First-principles data

- face-centered cubic argon, at 6 gigapascals: sX-LDA calculated band gap 10.41 eV; vs expt.: Ar (Fm-3m) at ambient pressure: band gap = 14.2 eV (exciton series limit in absorption and reflection)
- MgZn3S2Te2 [R3m], cell parameters taken from CdZn3S2Te2: HSE06 calculated smallest direct gap 1.390 eV
- SrInAs [P-6m2]: PET-OMAD-S (machine-learned potential) (remark: without LO-TO splitting) highest zone-center phonon frequency 165 cm-1
- In5NAs3Sb [R3m]: r2SCAN formation energy -0.13 eV/atom
- Co5Ti6 [Immm]: PET-OMat-S (machine-learned potential) formation energy -0.32 eV/atom
- HfZrSeO5 [Pm]: r2SCAN+rVV10 (remark: doubtful) hole mass (harmonic mean over directions) 0.655 m_e
- NbReSTe3 [P3m1]: r2SCAN+SOC (remark: doubtful: it includes the strain energy of another functional's geometry) formation energy -0.24 eV/atom
- YSc4GaN6 [P2/m], +4.5% axial strain along [100] at fixed cross-section: PBEsol energy relative to the unstrained cell 24.57 meV/atom, uniaxial stress, positive in tension 14.84 GPa